First-principles data

formula; symmetry; method; atomic volume [Å³ per atom]; lab value
IrSeI; F-43m; HSE06+D3; 25.4; -
monoclinic NaCuO2; C2/m; DFT (r2SCAN); 11.4; volume 11.45 Å³/atom (diffraction)
tetragonal CsPt4P; P4/mmm; DFT (r2SCAN); 22.2; -
rhombohedral K2Ni3S2; R-3m; DFT-PBE; 24.1; -
trigonal Ba2Ca9Sb6; P-31m; DFT-PBE; 35.1; -
cubic HoCu4Cd; F-43m; DFT (r2SCAN); 15.1; volume 15.75 Å³/atom (diffraction)
orthorhombic Zn(OH)F; Pnma; r2SCAN+rVV10; 9.2; volume 9.38 Å³/atom (diffraction)
cubic Rb2SF6; Fm-3m; r2SCAN+rVV10; 16.5; -
Ba4Pd11Cd2; C2/m; DFT (r2SCAN); 21.8; -
trigonal EuAl2Ge2; P-3m1; DFT (r2SCAN); 22.1; volume 22.51 Å³/atom (293 K, diffraction)
MgB2H2F6; R-3; DFT (r2SCAN); 12.0; -
rhombohedral LuAlCO; R-3m; DFT (r2SCAN); 12.7; -